DFT results

[DFT-HSE06] monoclinic Cd₂O₅Zn₃ [Cm], +2.4% uniaxial strain along [100]: calculated minimum vertical band gap = 1.599 eV, total energy per atom referenced to zero strain = 3.268 meV atom⁻¹, σ_uniaxial (tensile > 0) = 3.294 GPa; vs expt.: Cd0.4Zn0.6O (alloy, wurtzite, P63mc): optical gap = 2.95 eV (direct, electrodeposited polycrystalline film, optical transmission)
[rVV10] cinnabar-type HgO, +0.8% uniaxial strain along [0001] (remark: doubtful: two programs disagree under rVV10): calculated minimum vertical band gap = 1.219 eV
[DFT-HSE06] Cd4Zn4S7Se [P3m1]: calculated minimum vertical band gap = 1.774 eV
[DFT (LDA)] monoclinic Cl₅F₃Pd₂ [Cm], -3.6% biaxial strain in the (001) plane, other dimensions held (remark: doubtful: the gap is so narrow that the bands may be crossed or inverted): calculated minimum vertical band gap = 0.036 eV
[r2SCAN+rVV10] orthorhombic AlGa₃O₁₀Zn₄ [Fmm2]: calculated minimum vertical band gap = 1.435 eV
[DFT (LDA)] triclinic AlGaMgS₂SeTe [P1], +1.6% biaxial strain in the (001) plane, other dimensions held: calculated minimum vertical band gap = 1.924 eV
[DD-PBE0] chalcopyrite AgAlS2 [I-42d], +1% uniaxial strain along [001]: calculated minimum vertical band gap = 3.385 eV; vs expt.: unstrained AgAlS2 (chalcopyrite, I-42d): band gap = 3.13 eV
[DFT-r2SCAN] orthorhombic Cd₂MgO₄Zn [Pmm2]: calculated minimum vertical band gap = 0.864 eV
[evGW0@r2SCAN] Rb2SeBr4 [I4/mmm], +1% biaxial strain in the (110) plane: calculated minimum vertical band gap = 4.560 eV
[RS-DDH] orthorhombic AgCNO [Cmcm], +1.6% biaxial strain in the (010) plane: calculated minimum vertical band gap = 4.270 eV
[r2SCAN0] Ag3TaSe4 [P-43m]: calculated minimum vertical band gap = 3.830 eV
[N12] monoclinic AlO₃Y [P2₁/m]: calculated minimum vertical band gap = 3.081 eV
[HISS+SOC] monoclinic HgN₆ [C2], on the lattice of ZnN6: calculated minimum vertical band gap = 4.040 eV
[DFT-PBEsol] monoclinic Cd₂HfO₄ [C2/m]: calculated minimum vertical band gap = 1.794 eV
[DFT-HSE06] monoclinic AgCu₂FrSe₂ [C2/m]: calculated minimum vertical band gap = 2.704 eV
[GW (G0W0@r2SCAN)] orthorhombic GeMg₂O₄Zn [Pmm2]: calculated minimum vertical band gap = 3.727 eV
[mBJ] Mg3BN3 [P4/mmm]: calculated minimum vertical band gap = 1.335 eV
[DSH] MgTe [R-3m], +2% uniaxial strain along [11-20]: calculated minimum vertical band gap = 3.602 eV; vs expt.: unstrained MgTe (F-43m): band gap = 3.67 eV (2 K)
[DFT (LDA)] rhombohedral I₆Na₂Pt [R-3]: calculated minimum vertical band gap = 1.258 eV
[DD-r2SCANH] RbMgAgTe2 [I-4m2], -1% uniaxial strain along [001]: calculated minimum vertical band gap = 2.982 eV
[DFT (LDA)] trigonal Al₆As₃PSb₂ [P3m1], on the lattice of Ga6PAs3Sb2: calculated minimum vertical band gap = 0.402 eV
[SG4] orthorhombic Cd₂MgSe₄Zn [Amm2]: calculated minimum vertical band gap = 1.014 eV
[DFT (LDA)] beta-N₄Si₃, -2.25% uniaxial strain along [11-20], other dimensions held: calculated minimum vertical band gap = 4.330 eV; vs expt.: unstrained N4Si3 (cubic spinel, Fd-3m): band gap = 4.8 eV (powder, soft X-ray absorption and emission spectroscopy)
[r2SCAN+D3(BJ)] monoclinic CO₃Sr [C2/m]: calculated minimum vertical band gap = 5.028 eV